| formula | symmetry | system | functional | remark | volume [Å³ per atom] | measured |
|---|---|---|---|---|---|---|
| GaAlCO | P3m1, No. 156 | +1.2% [0001] uniaxial strain | DFT (PBEsol) | - | 11.8 | - |
| BaCdW2O8 | I-4, No. 82 | - | DFT (PBEsol) | - | 14.5 | - |
| corundum-type Ti2O3 | R-3c | - | DFT (PBE) | - | 10.5 | volume = 10.53 Å³/atom (diffraction) |
| KLaTi2O6 | Amm2, No. 38 | under biaxial strain of +1% in the (001) plane | RPBE | - | 13.0 | - |
| Pb2TiSnO6 | P4/mmm | - | DFT-LDA | - | 12.5 | - |
| hcp cobalt metal | - | - | DFT-LDA | - | 10.0 | volume = 11.08 Å³/atom (diffraction) |
| SrZn2Ge2 | I4/mmm, No. 139 | +2% [100] uniaxial strain | SevenNet-l3i5 (machine-learned potential) | - | 21.3 | - |
| fcc copper | - | under biaxial strain of +1% in the (001) plane | PET-OMAD-S (machine-learned potential) | - | 11.4 | unstrained Cu (Fm-3m): volume = 11.58 Å³/atom (diffraction) |
| CoNiGeSi | Pmc2_1, No. 26 | +3% [100] uniaxial strain | DFT (PBEsol) | - | 12.3 | - |
| AuCuSn2 | P3m1, No. 156 | - | SevenNet-l3i5 (machine-learned potential) | - | 21.5 | - |
| L12 Ni3Ge | Pm-3m, No. 221 | - | DFT-LDA | - | 10.6 | - |
| ordered Hf0.25Zr0.75O2 | P4/mmm, No. 123 | under 5 GPa pressure | SevenNet-0 (machine-learned potential) | - | 11.0 | - |
| 6H-zinc monosulfide | P6_3mc, No. 186 | under biaxial strain of -1.6% in the (0001) plane | DFT (PBEsol) | - | 18.8 | unstrained ZnS (8-layer polytype, P63mc): volume = 19.71 Å³/atom (diffraction) |
| Pb8C5Ge3 | Pm, No. 6 | under 10 GPa pressure | MACE-MPA-0 (machine-learned potential) | - | 19.3 | - |
| Mn3RhN | Pm-3m, No. 221 | - | DFT (PBEsol) | doubtful | 10.2 | - |
| ordered GaTe0.5Se0.5 | R3m, No. 160 | - | PBE+D3(BJ) | - | 27.0 | - |